{"formula": "cubic AuCs₄H₃", "sg": "Im-3m, cubic", "xc": "DFT-HSE06", "calculated band gap [eV]": 2.15}
{"formula": "NiAs-type MgTe", "sg": "P6₃/mmc, hexagonal", "xc": "DFT-r2SCAN", "volume [Å³ per atom]": 26.3, "experiment": "MgTe (P63mc): volume = 32.42 Å³/atom (diffraction)"}
{"formula": "triclinic Na₂SiTeO₆", "sg": "P-1, triclinic", "xc": "DFT-r2SCAN", "density [g/cm³]": 4.33, "cohesive energy [eV/atom]": 4.56}
{"formula": "rhombohedral Bi₃Na₂Te₆", "sg": "R-3m, rhombohedral", "xc": "DFT-r2SCAN", "density [g/cm³]": 6.46, "energy above competing phases [meV/atom]": 56, "cohesive energy [eV/atom]": 2.53, "states at Fermi level [per eV per atom]": 0.53}
{"formula": "rhombohedral ZrPbO₃", "sg": "R3c, rhombohedral", "xc": "DFT-r2SCAN", "volume [Å³ per atom]": 14.6, "experiment": "ZrPbO3 (Pbam): volume = 14.25 Å³/atom (300 K, diffraction)"}
{"formula": "hexagonal Tl₃La₅", "sg": "P6₃/mcm, hexagonal", "xc": "DFT-PBE", "volume [Å³ per atom]": 34.8}
{"formula": "orthorhombic Ni₄Mg₄Pu₃", "sg": "Immm, orthorhombic", "xc": "DFT-r2SCAN", "volume [Å³ per atom]": 20.2}
{"formula": "3C-SiC, doped with 10^18.05 cm⁻³ Al, grown at 1600 °C with anion share 1", "xc": "VASP (PBEsol with hybrid band edges)", "log10 of the holes per cm³": 17.96, "log10 of the compensating charge per cm³": 14.35, "log10 of the solubility per cm³": 19.39, "supersaturation [eV]": -0.764}